Br3ClMg2, atomically thin sheet by HSE06 → theoretical bandgap 5.95 eV
Cd2AsCl in P3m1 by PBEsol → atomic volume 28.5 Å³ per atom
layered LiTiO2 in R-3m, -1.6% uniaxial strain along [1-100] by PBE → DOS at EF 0.399 states/eV per atom, mean Fermi speed 4.273 10⁵ m/s, strain energy 1.665 meV per atom, uniaxial stress σ (positive in tension) -4.335 GPa
WMo3Te8 in Pmm2, +1.6% biaxial strain in the (010) plane by rev-vdW-DF2 → avg. in-plane stress (+ = tension) 2.286 GPa
FePtPdNi in Cmmm, +1.5% biaxial strain in the (001) plane by PET-OMat-S (machine-learned potential) → atomic volume 13.9 Å³ per atom
Ge2Hf3 in P4/mbm, +1.2% strain applied along the [110] axis by r²SCAN → atomic volume 18.8 Å³ per atom
AlAs2Ga in P3m1 by LDA (remark: without LO-TO splitting) → highest-frequency Γ mode without LO–TO splitting 365 cm⁻¹
cubic AlN in F-43m by HSE06 → theoretical bandgap 4.62 eV; vs observed: band gap = 5.4 eV (zincblende, 0 K)
NiAs-type RhBi in P63/mmc by PBEsol → atomic volume 20.6 Å³ per atom; vs observed: volume = 20.55 Å³/atom (diffraction)
Ga2InO6Sc in Cm, +2% biaxial strain parallel to (001) by PBEsol → lattice parameter a 13.04 Å, lattice parameter b 3.282 Å, length of lattice vector c 5.968 Å, ρ 5.317 g/cm^3, avg. NN distance rNN 1.931 Å, d_min(O–first shell) 1.862 Å
Se2Sn in P-3m1, lattice parameters set to SnS2 values by PBE+D3(BJ) → avg. NN distance rNN 2.669 Å, ⟨dNN⟩ (Se site, 3-fold coordination) 2.669 Å
Mg2O3Zn in Immm by PBE → static dielectric constant ε0 15.1
MoN in P6_3/mmc, -2.4% biaxial strain parallel to (0001) by TPSS → density of states within about 0.2 eV of the Fermi energy 0.344 states/eV per atom
WSSe in P-3m1, +2.4% uniaxial strain along [1-100], other dimensions held by PBE+D3(BJ) → avg. NN distance rNN 2.455 Å, d_min(S–first shell) 2.416 Å, distance from S to its farthest first-shell neighbor 2.432 Å
B6Mg2Mo in P6/mmm by PBEsol → atomic volume 9.1 Å³ per atom
BrCs2F in P4/mbm by LDA → theoretical bandgap 3.97 eV